[PET-MAD-S 1.6 (machine-learned potential)] rhombohedral PbCdSTe (R3m, #160): cell volume per atom = 35 A^3/atom
[PET-OMat-S (machine-learned potential)] tetragonal Co2WSi3 (P-4m2, #115), -0.8% biaxial strain in the (001) plane: energy relative to the unstrained structure = 1.595 meV per atom, direction-averaged in-plane stress σip (positive for tension) = -2.348 GPa
[r²SCAN] rhombohedral NaLi5Se6 (R32, #155): formation energy from the elements = -1.0 eV/atom
[GGA-PBEsol] cubic Ni2SiO4 (Fd-3m, #227), -1% uniaxial strain along [111]: magnetic moment per atom = 0.6 Bohr magnetons per atom
[rVV10] triclinic C14H14Cl2N2OZn (P-1, #2) (remark: doubtful: the cell isn't fully relaxed): cell volume per atom = 11 A^3/atom; vs experiment: volume = 11.29 Å³/atom (293 K, diffraction)
[MACE-MPA-0 (machine-learned potential)] tetragonal VFeCoGe (P4mm, #99): K0 = 150 GPa
[HSE] trigonal Pt2Si3 (P-3m1, #164), on the lattice of Pt2Al3: calculated bandgap energy = 0.0 eV
[PBEsol+SOC] monoclinic V3SnO8 (P2, #3): D(E) averaged from about 0.4 eV below to about 0.4 eV above EF = 0.444 states/eV per atom, highest spin magnetic moment among all atomic sites = 1.111 Bohr magnetons, highest atom-resolved orbital moment mL in absolute value = 0.021 Bohr magnetons
[r²SCAN] CsPbInCl6 (P312), -1.5% biaxial strain in the (0001) plane: energy relative to the unstrained structure = 1.360 meV per atom, direction-averaged in-plane stress σip (positive for tension) = -0.364 GPa
[GGA-PBEsol] La2NiCuGe4 (Amm2): cell volume per atom = 19 A^3/atom
[r²SCAN] trigonal PdPtMnTe6 (P312, #149): D(E) averaged from about 0.2 eV below to about 0.2 eV above EF = 0.347 states/eV per atom, near-EF spin polarization = 25.14 %, highest spin magnetic moment among all atomic sites = 3.279 Bohr magnetons
[N12] orthorhombic V2ZnO (Cmcm, #63), on the lattice of Ti2ZnO: D(E) averaged from about 0.2 eV below to about 0.2 eV above EF = 0.736 states/eV per atom